First-principles data

| compound | symmetry | case | experimental value | theory | result |
|---|---|---|---|---|---|
| Sn₂NiPtHf₂ | R3m | (0001)-plane biaxial strain: +0.75% | - | MACE-MPA-0 (machine-learned potential) | volume 20.5 Å³/atom |
| LuNi2B2C | I4/mmm | - | plasma energy 4 eV (quoted from Bommeli et al. 1997), plasma energy 3.3 eV (in the basal plane, infrared reflectance) | PBEsol | Drude plasma energy (mean over directions) 4.688 eV; Drude plasma energy (in the basal plane) 4.767 eV; Drude plasma energy (along c) 4.527 eV; resistivity times mean free path, ρλ (mean over directions) 9.677 10⁻¹⁶ Ω m²; resistivity times mean free path, ρλ (in the basal plane) 9.526 10⁻¹⁶ Ω m²; resistivity times mean free path, ρλ (along c) 9.994 10⁻¹⁶ Ω m² |
| HgCd₃Te₄ | P4̄3m | - | - | BLYP | volume 39.1 Å³/atom |
| SrSnO2 | P21/m | +2.25% shear strain between [001] and [010] | - | HSE06 | calculated smallest direct gap 2.780 eV |
| Si₅GeN₈ | Pm | (001)-plane biaxial strain: +3% | - | PET-MAD-S 1.6 (machine-learned potential) | volume 11.1 Å³/atom |
| Mo₂Se₃Te | P3m1 | +1.6% (0001) biaxial strain, out-of-plane dimension fixed | Mo2Se3Te (alloy, P63/mmc): optical gap 1.42 eV (1 layer, photoluminescence peak) | PBE | calculated smallest direct gap 0.960 eV |
| SnCu₂Ag | Fm3̄m | (111)-plane biaxial strain: +4.5% | - | PBE+D3(BJ) | density of states within about 0.2 eV of the Fermi level 0.250 states/eV per atom |
| CaCl2-type CaBr2 | Pnnm | - | - | B3LYP | calculated smallest direct gap 6.282 eV |
| FeBC | P63mc | +1% biaxial strain in the (11-20) plane, other dimensions held | - | PBE | density of states within about 0.2 eV of the Fermi level 0.398 states/eV per atom; spin polarisation near the Fermi level -27.66 %; largest spin moment on one atom 2.582 μB; energy relative to the unstrained cell 2.054 meV/atom; mean in-plane stress, positive in tension 4.527 GPa |
| H2ZnO2 | - | sheet | - | PBE | electron affinity 1.55 eV |
| LaFeS3 | R3m | at 4.5 GPa | - | PBE | lattice constant a 6.390 Å; lattice constant c 7.772 Å; density 5.274 g/cm³; mean distance to the nearest neighbour 2.362 Å; shortest distance from Fe to its first shell of neighbours 2.183 Å; longest distance from Fe to its first shell of neighbours 2.384 Å |
| PbPd₅Si | R3m | - | - | SevenNet-l3i5 (machine-learned potential) | elastic constant C11 135.8 GPa; elastic constant C12 159.3 GPa; elastic constant C13 83.03 GPa; elastic constant C33 162.8 GPa; elastic constant C44 18.53 GPa |